Computed values

Calculations on fluorite O₂Ti (space group Fm3̄m) with revPBE yield a calculated lowest direct bandgap of 1.820 eV. Measurements on O2Ti (anatase, I41/amd) find a smallest direct gap of 3.5 eV. With PET-OMat-S (machine-learned potential), we obtain for orthorhombic tungsten vanadium nitride WVN₂ (space group Pmma) a GH of 229.7 GPa, a Young's modulus E in the Hill approximation of 562.2 GPa, a Voigt-Reuss-Hill Poisson ratio ν_VRH of 0.224, an isotropic aggregate VP of 7.514 km s⁻¹, a speed of sound (shear waves, polycrystal) of 4.481 km s⁻¹ and a θD from the mean sound velocity of 696.3 K. With GGA-PBE, we obtain for CrMoN2 (space group P-3m1) a D(E) averaged from about 0.2 eV below to about 0.2 eV above EF of 0.684 states/eV per atom and an average band velocity magnitude at EF of 4.359 10⁵ m/s. With r²SCAN, we obtain for stannite Cu₂HgSiTe₄ a K0 of 54 GPa. With HSE, we obtain for hexagonal SiSn (space group P6₃mc) a calculated band gap of 0.67 eV. With PBE+D3(BJ), we obtain for monoclinic chromium iodide CrI₂ (space group P2₁) a maximum local spin moment of 3.611 μ_B. As measured, CrI2 (Cmc21) has an ordered moment of 2.95 μB (for Cr, 8 K, time-of-flight neutron powder diffraction). With r²SCAN+D4, we obtain for cubic Br₃ClK₄ (space group Im3̄m) a harmonic mean of the directional hole effective masses of 1.093 m0, a GH of 11.22 GPa, a Young's modulus E in the Hill approximation of 28.44 GPa, a stiffness matrix element C11 of 48.59 GPa and a stiffness matrix element C12 of 6.35 GPa. With GGA-PBEsol, we obtain for monoclinic intermetallic Ru₅Ni₂Pt (space group Pm) (at 6 GPa) a calculated band gap of 0.00 eV.